First-principles data

According to DFT-r2SCAN, NbNaS₂ [P6₃/mmc, #194] has a volume of 17.9 Å³/atom. When NbNaS2 (P63/mmc) is measured, the volume is 17.81 Å³/atom (diffraction). At the DFT-r2SCAN level, wurtzite boron phosphide [P6₃mc, #186] shows a volume of 11.7 Å³/atom. Experiment gives BP (F-43m) a volume of 11.68 Å³/atom (diffraction). According to DFT-r2SCAN, ZnZr₂N [Cmcm, #63] has a volume of 15.6 Å³/atom. At the DFT-r2SCAN level, Th5Si6 [Cmmm] shows a volume of 23.3 Å³/atom. At the r2SCAN+U level, MoY₃O₆ [R-3, #148] shows a volume of 14.2 Å³/atom. At the r2SCAN+rVV10 level, palmierite-type Nb₂Ba₃O₈ shows a volume of 17.1 Å³/atom. Experiment gives it a volume of 17.29 Å³/atom (diffraction). At the DFT-r2SCAN level, C [Fd-3m] shows a volume of 5.6 Å³/atom. When it is measured, the volume is 5.67 Å³/atom (293 K, diffraction). At the r2SCAN+rVV10 level, Li2SnCl6 [P-31m] shows a volume of 21.0 Å³/atom. According to DFT-HSE06, MnHg₃S₄ [R3m, #160] has a volume of 25.1 Å³/atom. At the DFT-r2SCAN level, Th3GeSi [Cmmm] shows a volume of 26.1 Å³/atom. At the DFT-r2SCAN level, Sr2YNbO6 [P21/c] shows a volume of 14.1 Å³/atom. Measurements on it find a volume of 14.05 Å³/atom (293 K, diffraction). At the DFT-r2SCAN level, rock-salt scandium phosphide [Fm-3m, #225] shows a volume of 18.8 Å³/atom. Experiment gives ScP (Fm-3m) a volume of 18.74 Å³/atom (diffraction). At the DFT-r2SCAN level, Co₂Hf₃Si₃ [Cmcm, #63] (spin-unpolarized) shows a volume of 14.9 Å³/atom. According to DFT-r2SCAN, rock-salt TiN [Fm-3m] has a volume of 9.5 Å³/atom. In the lab, TiN (Fm-3m) shows a volume of 9.49 Å³/atom (diffraction). At the DFT-r2SCAN level, Ga₃Ni₂Eu [Cmcm, #63] shows a volume of 16.4 Å³/atom. According to HSE06+D3, half-Heusler HfNiSn [F-43m] has a volume of 17.9 Å³/atom. Experiment gives it a volume of 18.77 Å³/atom (diffraction).